Formula, Space group, Case, Theory, Result, expt.
Si1 Sr1, "P21/c, monoclinic", -, DFT-r2SCAN, V/N 27.5 Å3/atom, Si1 Sr1 (Cmcm): volume = 27.64 Å³/atom (diffraction)
Sc1 Te2 Tl1, "R-3m, rhombohedral", -, DFT-HSE06, calculated band-gap energy 0.51 eV, -
HfMo6S14I4Br2Cl6, C2, -, DFT-HSE06, calculated band-gap energy 2.76 eV, -
cubic NaTaO3, -, -, DFT-r2SCAN, mass density 6.82 g/cm^3; crystal binding energy relative to isolated atoms 6.39 eV/atom, NaTaO3 (Pnma): density = 7.127 g/cm³ (single crystal)
Au1 F30 Li1 Si4 Zn4(120) surface, "P-1, triclinic", -, r²SCAN+rVV10, semilocal EA 8.36 eV; ionisation potential from a semi-local functional 10.48 eV, -
Ga2 Mg4 N1, "I41/amd, tetragonal", -, DFT-r2SCAN, lowest antisite pair formation energy 2.02 eV, -
stannite-type Cu2HgSiTe4(001) surface, -, -, r²SCAN+rVV10, ionization potential 4.77 eV, -
Ir1 Se3 Tb1, "Pnma, orthorhombic", -, r²SCAN+rVV10, ΔH_f -1.15 eV/atom, -
Rb2GeCl4, Pnma, (012) surface, r²SCAN+rVV10, γ_surf 0.25 J m-2, -
Ir1 Zr1(010) surface, "Cmcm, orthorhombic", -, DFT-r2SCAN, work function 3.96 eV, -
N1 O6 P3, "P-62c, hexagonal", -, DFT-r2SCAN, mass density 2.97 g/cm^3; energy relative to the most stable decomposition products 106 meV atom⁻¹; crystal binding energy relative to isolated atoms 4.94 eV/atom, -
C15b PrMgNi4, -, -, DFT-r2SCAN, K_0 123 GPa, -